A neutral Ti monovacancy (site 2 of 3) in PdPt4Ti5 [P4/mmm] (40 atoms/cell) was studied in BEEF-vdW, where its DOS within ~0.4 eV of EF equals 1.070 states/eV per atom. Within DFT-r2SCAN, Ge substituting for Nb (12-fold site) in Nb5Te4 [I4/m] (1 in 15) (remark: doubtful: the cells may differ in a second way, such as a distortion that only some of them made, so their differences needn't come from the stated change) is found to have an energy of substitution of -0.69 eV. Within r²SCAN+D3(BJ), SnFrBr3 [Pm-3m] is found to have a ΔEf of -1.51 eV/atom. A neutral F vacancy (next to 1 Li, 1 Na and 2 Y) in NaLiY2F8 [Cmcm] (24-atom cell, from the pure elements) was studied in r²SCAN+D3(BJ), where its defect formation enthalpy ΔHf equals 6.98 eV. InPt2La2 [P4/mbm] was studied in AM05, where its DOS within ~0.4 eV of EF equals 0.635 states/eV per atom. Within DFT-HSE06, Ga2NiIr2Ti3Si [Amm2] is found to have a ΔEf of -0.90 eV/atom. a (11-20)-oriented GaZnAg surface [P3m1] (5.8-Å-thick slab) was studied in DFT-r2SCAN, where its mean NN distance equals 2.555 Å, its extent of the slab's atomic coordinates along the surface normal equals 4.268 Å and its minimum interatomic distance equals 2.535 Å. Within HSE06+D3(BJ), a sheet of Sb3AsS6 [Pmc21] (1 layer) (remark: doubtful) is found to have a valence band maximum below the vacuum level of 6.05 eV. Within HISS, Cr3Mo4 [P6/mmm] is found to have a DOS within ~0.4 eV of EF of 0.629 states/eV per atom. Within DFT-r2SCAN, a neutral In monovacancy (site 1 of 2) in In2TlCsI4 [P2/m] (pure-element reservoirs, 32-atom supercell) is found to have a defect formation enthalpy ΔHf of 0.99 eV. A neutral Au antisite on the Ta site in CuAu2Ta [P4/mmm] (pure-element reservoirs, 32-atom supercell) was studied in DFT-PBEsol, where its defect formation enthalpy ΔHf equals 0.84 eV. V2Sr2O7 [P-1] was studied in DD-RSH-CAM, where its calculated largest Eg near the Fermi energy equals 6.664 eV and its calculated E_gap (HOMO-LUMO) equals 6.664 eV. A (001) thin film of ZnAg8Au2 (approximately 12 Å thick, indexed in the unit cell of the ordered structure) was studied in DFT-HSE06, where its calculated bandgap equals 0.00 eV. Within DFT (LDA), BiIn4Sb3O8 [R-3m] (remark: doubtful) is found to have a DOS within ~0.4 eV of EF of 0.181 states/eV per atom. Within DFT-HSE06, orthorhombic ZnGeN2 is found to have a calculated Eg (direct) of 3.173 eV. When ZnGeN2 (Pna21) is measured, the band gap is 3.4 eV (beta-NaFeO2-type orthorhombic, powder, UV-vis diffuse reflectance). The (110) surface of CaAuBi [F-43m] (14.5 Å film) was studied in HSE12s (remark: doubtful: it includes the strain energy of another functional's geometry), where its surface energy γ equals 0.67 J m⁻².